- magnesium metastannate (space group Cmcm): r2SCAN calculated E_gap 2.82 eV; vs experiment: MgSnO3 (phase not stated): optical gap = 3.38 eV (film, direct allowed, spray-deposited from 1:1 Mg:Sn solution, annealed at 500 C, Tauc plot)
- δ-Sb2Te, +2% equibiaxial strain in (0001): HSE06+D3(BJ) calculated E_gap 0.00 eV
- Ba3Sc2Cu2O5S2 (space group I4/mmm), -2.25% [001] uniaxial strain: PBEsol+U calculated E_gap 2.24 eV; vs experiment: unstrained Ba3Sc2Cu2O5S2 (I4/mmm): band gap = 3.27 eV (powder, diffuse reflectance)
- rubidium iron sulfide RbFeS2 (space group C2/c): PBEsol+SOC calculated E_gap 0.53 eV
- Ba2OTe (space group P4/nmm): CAM-B3LYP calculated E_gap 5.40 eV; vs experiment: optical gap = 3.0 eV (approximate value)
- Pb5C2Ge3 (space group R3m), at a pressure of 4 GPa: r2SCAN+SOC calculated E_gap 0.00 eV
- cesium zinc phosphide CsZnP (space group P-6m2): rMGGAC calculated E_gap 1.42 eV
- CaZnBr2 (space group R-3m), on the lattice of CaHgBr2: evGW0@r2SCAN calculated E_gap 4.76 eV
- ordered ScSi0.5Ge0.5Se3 (space group R3), -4.5% biaxial strain in (0001), no Poisson relaxation: PBE0 calculated E_gap 2.17 eV
- LaCuOS (space group Cmme): PBE0 calculated E_gap 3.08 eV; vs experiment: LaCuOS (P4/nmm): band gap = 3.1 eV (298 K)
- YP5 (space group P21/m), -0.8% uniaxial strain along [010]: HSE06 calculated E_gap 0.69 eV
- Ga3Al2P2Bi3 (space group R3m), at the lattice parameters of Ga3Al2P2Sb3: HSE12s+SOC calculated E_gap 0.00 eV
- ordered Cd0.25Hg0.25Zn0.5Te0.75Se0.25 (space group Cm): HSE06 calculated E_gap 0.94 eV
- ordered Ga0.5Al0.5BN2 (space group Cm), -2.4% biaxial strain in (100), no Poisson relaxation: TPSSh calculated E_gap 4.70 eV
- lead mercury tin telluride Pb3HgSnTe5 (space group R3m): PBEsol calculated E_gap 0.00 eV
- Rb2TeBr4I2 (space group C2/m): GW (G0W0@HSE06) calculated E_gap 3.14 eV